Within r2SCAN, the CuPdCa (210) surface (space group Pnma) is found to have a specific surface energy of 0.99 J m⁻².
the ordered Fe$_3$Ge$_{0.5}$Si$_{0.5}$ (001) surface (space group P4/mmm) was studied in r2SCAN, where its specific surface energy equals 2.04 J m⁻².
the PdSeO$_4$ (110) surface (space group C2/c) was studied in r2SCAN+rVV10, where its CBM depth below vacuum (semi-local functional) equals 5.35 eV and its semilocal IP equals 6.93 eV.
Within HSE06, Nb$_2$ZrBa$_3$O$_9$ (space group P$\bar{3}$m1) is found to have a volume per atom of 14.0 Å³ per atom.
Nb$_4$Ta$_3$Ag$_8$AsO$_{24}$ (space group I4/mmm) was studied in HSE06, where its magnetic moment equals 0.00 μB/atom.
LaTh2As3 (space group C2/m) was studied in r2SCAN+rVV10, where its shear modulus G equals 52 GPa and its Young's modulus (Y) equals 132 GPa.
Within r2SCAN, Fe$_2$CaB$_6$ (space group Immm) is found to have a density of 4.49 g/cm3, a formation energy with respect to competing phases of 43 meV per atom, a crystal binding energy relative to isolated atoms of 5.75 eV atom⁻¹ and a density of states at the Fermi level of 0.17 per eV per atom.
Within G0W0 from r2SCAN (with r2SCAN's spin-orbit coupling added), anti-Ruddlesden–Popper Bi$_2$Ca$_4$O is found to have a calculated minimum direct band gap (G0W0+SOC) of 1.78 eV and a calculated difference between the direct and fundamental band gaps (G0W0+SOC) of 0.29 eV.
Within r2SCAN, Zr$_5$S$_2$ (space group C2/c) is found to have a density of 6.28 g/cm3, a formation energy with respect to competing phases of 58 meV per atom, a crystal binding energy relative to isolated atoms of 5.91 eV atom⁻¹ and a density of states at the Fermi level of 0.57 per eV per atom.
wurtzite-derived CdGeN$_2$ was studied in HSE06, where its calculated minimum direct band gap equals 2.24 eV and its calculated band gap with SOC equals 2.24 eV.
The (11-23) surface of Ce2Co15Ga2 (space group R-3m) was studied in r2SCAN, where its specific surface energy equals 1.95 J m⁻².
face-centered cubic Tb (nonmagnetic calculation) was studied in r2SCAN, where its volume per atom equals 31.9 Å³ per atom. Measurements on Tb (P63/mmc) find a volume of 31.97 Å³/atom (diffraction).
Within r2SCAN, NaMg2Si3O8(OH) (space group P-1) is found to have a bulk modulus K of 112 GPa.
Within HSE06, Al$_{20}$ScGd$_{11}$O$_{48}$ (space group F222) is found to have a calculated minimum direct band gap of 5.89 eV and a calculated band gap with SOC of 5.87 eV.
Within HSE06, K2Cu2ThS4 (space group C2/m) is found to have a volume per atom of 23.4 Å³ per atom.
Within r2SCAN, Y2(CN2)3 (space group C2/m) is found to have a formation enthalpy of -0.94 eV atom⁻¹.